When scheelite-type strontium molybdate(VI) (I4₁/a, #88) (under uniaxial strain of +3% in the [001] direction) is calculated with PET-MAD-S 1.6 (machine-learned potential), the volume is 15 Å³ per atom. Experiment gives unstrained SrMoO4 (I41/a) a volume of 14.59 Å³/atom (diffraction).
When Mo3 Ta1 (Cmmm, #65) is calculated with DFT-PBEsol, the volume is 16 Å³ per atom.
We ran DFT-PBE on As2 Ga3 P1 (Imm2, #44) and found that its volume is 23 Å³ per atom.
We ran PBE+D3(BJ) on Bi2 Sb1 Se3 (P3m1, #156) (-1% (0001) biaxial strain) and found that its volume is 28 Å³ per atom.
We ran DFT-PBEsol on Al5 Co2 Cu2 Ni1 (P4mm, #99) (-1.5% (001) biaxial strain) and found that its volume is 12 Å³ per atom.
We ran PBE+U on O6 Pb1 Sr1 Ti2 (Pmm2, #25) and found that its volume is 13 Å³ per atom.
We ran PET-OMat-S (machine-learned potential) on Cs1 I6 Rb1 Sn1 (F-43m, #216) (+1.5% (111) biaxial strain) and found that its volume is 49 Å³ per atom.
We ran DFT (LDA) on C1 Hf2 N2 Zr1 (Imm2, #44) (-1% (001) biaxial strain) and found that its volume is 11 Å³ per atom.
We ran DFT-PBE on C5 Hf1 Nb2 Ta2 (Imm2, #44) (+1% (001) biaxial strain) and found that its volume is 12 Å³ per atom.
When Cd3 Cu3 P4 (P-42m, #111) (external pressure of 2 GPa) is calculated with DFT (LDA), the volume is 18 Å³ per atom.
When titanium orthosilicate (TiSiO₄) (P2, #3) is calculated with SevenNet-0+D3(BJ) (machine-learned potential), the volume is 16 Å³ per atom.
We ran PET-MAD-S 1.6 (machine-learned potential) on rutile-type ruthenia and found that its volume is 10 Å³ per atom. As measured, it has a volume of 10.45 Å³/atom (diffraction).